Computed values

Calculations on AlSr2VO6 [P4/mmm] with GGA-PBEsol yield a cell volume per atom of 11.0 Å³ per atom.

With GGA-PBEsol, we obtain for B5AlP4As2 [Cm, #8] a directionally averaged hole effective mass (harmonic mean) of 0.251 m_e, a G_Hill of 109.9 GPa, a Hill Young's modulus EH of 260.4 GPa, a Hill-averaged Poisson ratio of 0.185 and a calculated Vickers hardness (empirical relation) of 16.59 GPa.

With GGA-PBEsol, we obtain for Pb2TiRuO6 [Pmm2, #25] (using the Ba2TiRuO6 cell parameters) an avg. NN distance rNN of 2.058 angstrom and a ⟨d⟩ from the Pb site to its 12 NNs of 2.826 angstrom.

Calculations on FeNiPBr [P3m1, #156] with DFT-LDA yield a N(E) within ~0.2 eV of EF of 0.853 states/eV per atom, an average Fermi velocity of 1.643 10⁵ m/s, a spin polarization P close to the Fermi level of -40.75 % and a maximum local spin moment of 0.319 μ_B.

With GGA-PBE, we obtain for Ga3Al3P4As2 [Pmm2, #25] ([010] axis strained uniaxially by +2%) a lattice parameter along the a axis of 3.950 angstrom, a b lattice parameter of 4.031 angstrom, a lattice constant c of 16.57 angstrom, a calculated density of 3.550 g/cc, an avg. NN distance rNN of 2.411 angstrom and a min. Ga–1NN distance of 2.402 angstrom.

Calculations on HgMgSnSe2S2 [C2] with GGA-PBEsol yield a computed bandgap of 1.20 eV.

With GGA-PBEsol, we obtain for Ba2TiSnO6 [Fm-3m] a minimum optical phonon frequency ω_min at the Γ point (imaginary modes negative) of 120.6 cm⁻¹, an average high-frequency dielectric constant of 5.312, a polarization-averaged long-wavelength refractive index of 2.305 and an optical anisotropy Δn (ne − no) of 0.000.

With DFT-LDA, we obtain for ZrWO5 [I4mm, #107] (using the TiWO5 cell parameters) an avg. NN distance rNN of 1.804 angstrom and a ⟨d⟩ from the Zr site to its 5 NNs of 1.920 angstrom.

Calculations on Ti3C2Si [P63/mmc, #194] (+1.5% equibiaxial strain in (11-20)) with GGA-PBE yield a lattice parameter along the a axis of 3.102 angstrom, a lattice constant c of 17.99 angstrom, a calculated density of 4.383 g/cc, an avg. NN distance rNN of 2.219 angstrom, a min. C–1NN distance of 2.094 angstrom and a longest C–X distance (X = first-shell neighbor) of 2.219 angstrom. In experiments on unstrained Ti3C2Si (P63/mmc), a = 3.066 Å (powder, X-ray diffraction) and the density is 4.51 g/cm³.

Calculations on W2GeSi3 [Cmmm, #65] with SevenNet-0 (machine-learned potential) yield a minimum optical phonon frequency ω_min at the Γ point (imaginary modes negative) of 67.97 cm⁻¹.

With r²SCAN, we obtain for Cd2ZnS2Se [I-4m2, #119] (+1% equibiaxial strain in (001)) a minimum optical phonon frequency ω_min at the Γ point (imaginary modes negative) of 43.59 cm⁻¹.

Calculations on Sr4Fe4O11 [Cmmm] with GGA-PBEsol yield a N(E) within ~0.4 eV of EF of 0.386 states/eV per atom, a spin polarization P close to the Fermi level of -31.74 % and a maximum local spin moment of 2.789 μ_B. In experiments on Sr4Fe4O11 (Cmmm), the ordered moment is 3.55 μB (orthorhombic oxygen-vacancy-ordered perovskite, powder, for Fe, neutron diffraction).

Calculations on Ga2AlN3 [P63mc, #186] with GGA-PBE yield a cell volume per atom of 11.4 Å³ per atom.

With PET-MAD-S 1.6 (machine-learned potential), we obtain for Cd2Zn2Se2TeS [P3m1, #156] (remark: without LO-TO splitting) a highest phonon wavenumber at q = 0 (without LO–TO splitting) of 306 cm⁻¹.

Calculations on WMoCo6 [P-6m2] (+2% uniaxial strain along [0001]) with MS2 yield a computed bandgap of 0.00 eV.

Calculations on NaBaIn2GaP4 [P-42m] (-4.5% uniaxial strain along [001], other dimensions held) with GGA-PBE (remark: doubtful) yield a N(E) within ~0.2 eV of EF of 0.041 states/eV per atom.

With SevenNet-l3i5+D3(BJ) (machine-learned potential), we obtain for MgZn3Se4 [Cm, #8] a minimum optical phonon frequency ω_min at the Γ point (imaginary modes negative) of 44.29 cm⁻¹.

Calculations on sinoite (Si2N2O) with HSE yield a computed lowest direct band-gap energy E_dir of 6.562 eV.

With GGA-PBE, we obtain for LiAgH2 [Pmn21, #31] an effective mass of electrons of 0.58 m_e.

With GGA-PBEsol, we obtain for Fe2Nb [P63/mmc] (on the lattice of Fe2Mo) an avg. NN distance rNN of 2.417 angstrom and a ⟨d⟩ from the Nb site to its 16 NNs of 2.744 angstrom.

With PET-OMAD-S (machine-learned potential), we obtain for YSc2InN4 [Pmm2] (-1% biaxial strain in the (001) plane) a cell volume per atom of 12.1 Å³ per atom.

Calculations on SrLaZnTaO6 [F-43m, #216] with MACE-MPA-0+D3(BJ) (machine-learned potential) yield a cell volume per atom of 12.9 Å³ per atom.

With CHGNet 0.3.0 (machine-learned potential), we obtain for Ca3Hf3Cd2C2 [P-4m2] (-1.5% biaxial strain in the (001) plane) an energy relative to the unstrained structure of 5.183 meV per atom and an average in-plane stress (tensile positive) of -2.669 GPa.

Calculations on In2AsP [P-4m2, #115] (-1.2% equibiaxial strain in (001)) with GGA-PBE yield a computed lowest direct band-gap energy E_dir of 0.164 eV.

Calculations on InGa2P3 [I-4m2] (-3.6% uniaxial strain along [100], other dimensions held) with rev-vdW-DF2 yield a computed lowest direct band-gap energy E_dir of 0.860 eV.

Calculations on HfZrSi2O8 [I-4m2, #119] with SevenNet-l3i5 (machine-learned potential) yield a cell volume per atom of 11.2 Å³ per atom.

With GGA-PBE, we obtain for IrCoGeSi [P21, #4] ([100] axis strained uniaxially by +1.5%) a longest Ge–X distance (X = first-shell neighbor) of 3.019 angstrom and an average transverse strain of -0.457 %.

With HSEsol, we obtain for a 2D sheet of Zr2S3Se a computed lowest direct band-gap energy E_dir of 1.486 eV.

Calculations on Cs3As [P63/mmc, #194] with GGA-PBE (remark: doubtful: it relaxed to a cell whose proportions differ from the given one's by over 8%) yield a N(E) within ~0.2 eV of EF of 0.349 states/eV per atom.

Calculations on Fe3Se4 [C2/m] with WC yield a total magnetic moment per atom of 0.54 μB/atom. As measured, Fe3Se4 (C2/m) has a saturation moment per atom of 0.0986 μB (ordered NiAs type).

With GGA-PBE, we obtain for Ni3Pt [P-6m2] a total magnetic moment per atom of 0.59 μB/atom. When Ni0.75Pt0.25 (alloy) is measured, the saturation moment per atom is 0.44 μB.

Calculations on LaCoCuSi2 [I-4m2, #119] with r²SCAN yield a total magnetic moment per atom of 0.30 μB/atom.